* monoclinic indium niobate, Ag_In defect, with 25% silver: HSE06 hybrid DFT (remark: doubtful: the cells may differ in a second way, such as a distortion that only some of them made, so their differences needn't come from the stated change) average nearest-neighbor distance at the 6-coordinate dopant site 2.164 Å
* YSc5Ga2O2 [Amm2, No. 38]: r2SCAN meta-GGA bulk modulus B_0 99 GPa
* InSbSe2 [R-3m, No. 166], (11-20) face, 10.4 Å thick layer: DFT (PBEsol) E_surf 0.4 J/m²
* TaMoSe4 [Pmma, No. 51], two-dimensional crystal, 1 monolayer: rVV10 E_vac − E_F 5.5 eV
* RuSbP [Pmn2_1, No. 31]: SevenNet-0 (machine-learned potential) lowest q = 0 optical phonon frequency ν_opt (minus sign if imaginary) 58.85 cm⁻¹
* TiV3C2P2 [P3m1, No. 156]: HSE06 hybrid DFT (remark: doubtful: it includes the strain energy of another functional's geometry) E_f -0.9 eV/atom
* galena (lead sulfide) [Fm-3m, No. 225]: MS1 computed widest gap in the density of states around E_F 0.649 eV, computed E_gap (HOMO-LUMO) 0.649 eV; vs experiment: band gap 0.42 eV (NaCl type, 300 K, direct)
* ZrPdIn2 [Cmcm], (010) surface, 10.4 Å film: DFT-LDA E_vac − E_F 3.8 eV
* Sr2AgCu3As4 [C222, No. 21]: r2SCAN+D3(BJ) N(E) within ~0.4 eV of E_F 0.319 states/eV per atom
* BaAlGaO4 [P63]: HSE06 hybrid DFT ρ_calc 4.579 g/cc, mean nearest-neighbour distance 1.919 Å, a 5.266 Å, c-axis lattice parameter 9.000 Å, mean interatomic distance between aluminum and its 4 nearest neighbouring atoms 1.749 Å, mean interatomic distance between gallium and its 4 nearest neighbouring atoms 1.829 Å
* CoNi6Sb [P4/mmm, No. 123], V_Ni^× defect (next to 4 Co and 8 Ni), 32-atom simulation cell: DFT (PBEsol) mean outward NN displacement Δr around the defect -0.042 Å, largest displacement of a host atom 0.074 Å
* Pd2Si (palladium silicide) [P-62m, No. 189]: r2SCAN+rVV10 volume per atom 14 Å³/atom; vs experiment: volume 13.94 Å³/atom (diffraction)
* niobium gallium carbide MAX phase [P6_3/mmc, No. 194]: vdW-DF-cx N(E) within ~0.4 eV of E_F 0.411 states/eV per atom
* Zr3W3N4 [C2, No. 5], V_N^× defect (site 1 of 2), 30-atom supercell, referenced to the pure elements: r2SCAN+SOC (remark: doubtful: it includes the strain energy of another functional's geometry) defect formation enthalpy ΔH_f 2.3 eV
* fcc silver, (311) face, 4.9 Å thick layer: SCC-DFTB (tight binding) N(E) within ~0.2 eV of E_F 0.320 states/eV per atom
* LaAu3 [P6_3/mmc, No. 194]: HSE06 hybrid DFT computed band gap 0.0 eV
* L12 Pt3Ag [Pm-3m], Li substituting for Pt, 1 in 24: r2SCAN-L (remark: doubtful: it includes the strain energy of another functional's geometry) ΔE_sub -1.0 eV
* Nb2MnIn [P4/mmm, No. 123]: MACE-MPA-0 (machine-learned potential) volume per atom 17 Å³/atom
* MnSe (manganese selenide) [P6_3/mmc, No. 194], (11-20) face, 3.8 Å thick layer: r2SCAN meta-GGA (remark: not the ground state) total magnetic moment per atom 2.5 μB/atom
* WSn3S5Se3 [Cm], neutral Se vacancy (site 2 of 3), 24-atom cell: DFT (PBEsol) N(E) within ~0.4 eV of E_F 0.114 states/eV per atom
* MgCu2In2S5 [Cm, No. 8], (010) face, 3.9 Å thick layer: DFT (PBEsol) ionization potential (IP) 5.3 eV
* PtAg3 [Pm-3m, No. 221]: WC N(E) within ~0.4 eV of E_F 0.361 states/eV per atom
* MgPdF4 [Cmmm, No. 65], (010) face, 13.3 Å thick layer: r2SCAN meta-GGA E_surf 0.2 J/m²
* Cu2TeCl6, V_Te^× defect in a sheet, 36-atom simulation cell: r2SCAN meta-GGA E_vac − E_F 6.2 eV